Simulation summary

- SiH$_{3}$Cl (silyl chloride) (space group Cmc2$_{1}$), at 4 gigapascals: MACE-MPA-0+D3(BJ) (machine-learned potential) (remark: without LO-TO splitting) highest phonon wavenumber at q = 0 (without LO–TO splitting) 2247 cm-1
- Mg2Si (space group Fm-3m), at 1.5 GPa: LDA (remark: without LO-TO splitting) highest phonon wavenumber at q = 0 (without LO–TO splitting) 301 cm-1 [measured: Mg2Si (Fm-3m) at ambient pressure: highest zone-centre phonon 267 cm⁻¹ (at 300 K)]
- K3Au3P2 (space group R-3m): MACE-MPA-0 (machine-learned potential) (remark: doubtful: it relaxed to a cell whose proportions differ from the given one's by over 8%; without LO-TO splitting) highest phonon wavenumber at q = 0 (without LO–TO splitting) 306 cm-1
- Au1 C1 N1 O1 (space group Cmcm): rev-vdW-DF2 (remark: without LO-TO splitting) highest phonon wavenumber at q = 0 (without LO–TO splitting) 2176 cm-1
- TiSiO4 (space group P63mc): rigid-ion Morse (force field) (remark: without LO-TO splitting) highest phonon wavenumber at q = 0 (without LO–TO splitting) 1057 cm-1
- As1 Au1 Pb1 (space group P3m1), fixed AuSbAs cell: HSE06 (remark: without LO-TO splitting) highest phonon wavenumber at q = 0 (without LO–TO splitting) 173 cm-1
- F1 Pd1 Se2 (space group C222$_{1}$), uniaxial strain ε = +3% along [100]: PBEsol (remark: without LO-TO splitting) highest phonon wavenumber at q = 0 (without LO–TO splitting) 319 cm-1
- Ag1 Ni7 (space group Fm$\bar{3}$m): r²SCAN (remark: without LO-TO splitting) highest phonon wavenumber at q = 0 (without LO–TO splitting) 315 cm-1